First-principles data

DFT (PBEsol) run on CuNiSe2 in P3m1 finished: electronic DOS in a window of about ±0.2 eV centered on the Fermi energy = 0.982 states/eV per atom, average vF = 3.685 10⁵ m/s
DFT-LDA run on GaMnGe in P4/nmm, (100) in-plane biaxial strain of +0.5% finished: electronic DOS in a window of about ±0.2 eV centered on the Fermi energy = 0.466 states/eV per atom, spin polarization near EF = 29.25 %, highest spin magnetic moment among all atomic sites = 2.500 Bohr magnetons [expt.: unstrained GaMnGe (Cu2Sb type, P4/nmm): ordered moment 1.66 μB (for Mn, M(I) site)]
DFT-LDA run on SnAs2Se2Te2 in R3m, keeping the SnSb2Se2Te2 lattice (remark: doubtful) finished: electronic DOS in a window of about ±0.2 eV centered on the Fermi energy = 0.068 states/eV per atom
DFT (PBEsol) run on BaNi2As2 in C2/m, +1.6% biaxial strain in the (001) plane, other dimensions held finished: electronic DOS in a window of about ±0.2 eV centered on the Fermi energy = 0.697 states/eV per atom, strain energy per atom = 4.956 meV/atom, half-trace of the in-plane stress tensor (compression negative) = 2.542 GPa
DFT (PBEsol) run on PbAu2PSb in Amm2, uniaxial strain ∥ [010]: +2.4% finished: electronic DOS in a window of about ±0.2 eV centered on the Fermi energy = 0.360 states/eV per atom, strain energy per atom = 3.033 meV/atom, stress along the uniaxial loading direction (positive for tension) = 1.544 GPa
DFT (PBEsol) run on tetragonal RuSrO3 in I4/mcm finished: electronic DOS in a window of about ±0.2 eV centered on the Fermi energy = 0.523 states/eV per atom, spin polarization near EF = -23.90 %, highest spin magnetic moment among all atomic sites = 1.198 Bohr magnetons [expt.: RuSrO3 (Pnma): ordered moment 1.4 μB (for Ru, neutron powder diffraction)]
DFT-LDA run on GaBPAs in P3m1, (0001) in-plane biaxial strain of -2.4% finished: electronic DOS in a window of about ±0.2 eV centered on the Fermi energy = 0.190 states/eV per atom, average vF = 4.376 10⁵ m/s, strain energy per atom = 13.58 meV/atom, half-trace of the in-plane stress tensor (compression negative) = -5.249 GPa
DFT (PBEsol) run on Ga6CuCo in P-6m2 (remark: doubtful) finished: electronic DOS in a window of about ±0.2 eV centered on the Fermi energy = 0.433 states/eV per atom
DFT (PBEsol) run on ordered Sn1.5Ge0.5C in I-4m2, under uniaxial strain of +2% in the [110] direction, other dimensions fixed (remark: doubtful) finished: electronic DOS in a window of about ±0.2 eV centered on the Fermi energy = 0.102 states/eV per atom
DFT (PBEsol) run on La2FeAlO6 in P4/mmm finished: electronic DOS in a window of about ±0.2 eV centered on the Fermi energy = 0.272 states/eV per atom, spin polarization near EF = -56.33 %, highest spin magnetic moment among all atomic sites = 2.101 Bohr magnetons
DFT (PBEsol) run on Fe4CdB4Pb in Cmmm, at 16 GPa finished: electronic DOS in a window of about ±0.2 eV centered on the Fermi energy = 0.566 states/eV per atom, spin polarization near EF = -5.97 %, highest spin magnetic moment among all atomic sites = 0.968 Bohr magnetons
PBE+D3(BJ) run on Al4Ba in I4/mmm finished: electronic DOS in a window of about ±0.2 eV centered on the Fermi energy = 0.254 states/eV per atom
DFT (r2SCAN) run on GaBNSb in R3m finished: electronic DOS in a window of about ±0.2 eV centered on the Fermi energy = 0.114 states/eV per atom
PBE+D3(BJ) run on Hg2PI in P3m1, keeping the Cd2PI lattice finished: electronic DOS in a window of about ±0.2 eV centered on the Fermi energy = 0.063 states/eV per atom
rSCAN run on TaVGe2Si2 in C2 finished: electronic DOS in a window of about ±0.2 eV centered on the Fermi energy = 0.421 states/eV per atom
DFT (PBEsol) run on W2Ta in Fmmm finished: electronic DOS in a window of about ±0.2 eV centered on the Fermi energy = 0.456 states/eV per atom, average vF = 7.492 10⁵ m/s
DFT (PBEsol) run on MoSi2-type CuHf2, (001) in-plane biaxial strain of +1.6%, no out-of-plane cell relaxation finished: electronic DOS in a window of about ±0.2 eV centered on the Fermi energy = 0.556 states/eV per atom, average vF = 3.802 10⁵ m/s, strain energy per atom = 7.901 meV/atom, half-trace of the in-plane stress tensor (compression negative) = 4.379 GPa
AM05 run on Pd2IrCo2Si5 in P4mm, at 9 GPa finished: electronic DOS in a window of about ±0.2 eV centered on the Fermi energy = 0.553 states/eV per atom
DFT (PBE) run on NbC in P-6m2 finished: electronic DOS in a window of about ±0.2 eV centered on the Fermi energy = 0.797 states/eV per atom, average vF = 3.738 10⁵ m/s
DFT (r2SCAN) run on Al4Ni2RhRu in R-3m finished: electronic DOS in a window of about ±0.2 eV centered on the Fermi energy = 0.508 states/eV per atom
DFT (PBE) run on TiMoNb3Ru5 in Pm, +3% uniaxial strain along [100], other dimensions held finished: electronic DOS in a window of about ±0.2 eV centered on the Fermi energy = 0.751 states/eV per atom, strain energy per atom = 14.89 meV/atom, stress along the uniaxial loading direction (positive for tension) = 9.770 GPa
DFT (r2SCAN) run on rock-salt SiC finished: electronic DOS in a window of about ±0.2 eV centered on the Fermi energy = 0.099 states/eV per atom, E − E(P63mc) = 833.9 meV/atom
GFN1-xTB (tight binding) run on SbB3N4 in P-6m2, keeping the AlB3N4 lattice (remark: doubtful: it relaxed to a cell whose proportions differ from the given one's by over 8%) finished: electronic DOS in a window of about ±0.2 eV centered on the Fermi energy = 0.129 states/eV per atom
DFT (PBEsol) run on ordered CuS0.75Se0.25 in P3m1, at 3 GPa finished: electronic DOS in a window of about ±0.2 eV centered on the Fermi energy = 0.696 states/eV per atom
PW91 run on NiCoHfY in Pmc21 finished: electronic DOS in a window of about ±0.2 eV centered on the Fermi energy = 0.768 states/eV per atom
DFT-LDA run on AlNbN2 in P-3m1 finished: electronic DOS in a window of about ±0.2 eV centered on the Fermi energy = 0.252 states/eV per atom
DFT (PBE) run on Ni2ZrHfSi4 in Pm, (001) in-plane biaxial strain of +1.5%, no out-of-plane cell relaxation finished: electronic DOS in a window of about ±0.2 eV centered on the Fermi energy = 0.299 states/eV per atom
DFT-LDA run on GeNb3C3Sn in Pmm2, on the lattice of GePb3C3Sn finished: electronic DOS in a window of about ±0.2 eV centered on the Fermi energy = 0.528 states/eV per atom
DFT (PBE) run on Ge7C in P-43m, on the lattice of Si7C finished: electronic DOS in a window of about ±0.2 eV centered on the Fermi energy = 0.063 states/eV per atom
AM05 run on face-centered cubic Ir finished: electronic DOS in a window of about ±0.2 eV centered on the Fermi energy = 0.915 states/eV per atom, average vF = 7.875 10⁵ m/s
DFT (PBEsol) run on Na4Mg2CS2 in P4/mmm finished: electronic DOS in a window of about ±0.2 eV centered on the Fermi energy = 0.391 states/eV per atom
DFT (PBEsol) run on NbLiNCl in P-6m2, at 9 GPa finished: electronic DOS in a window of about ±0.2 eV centered on the Fermi energy = 0.502 states/eV per atom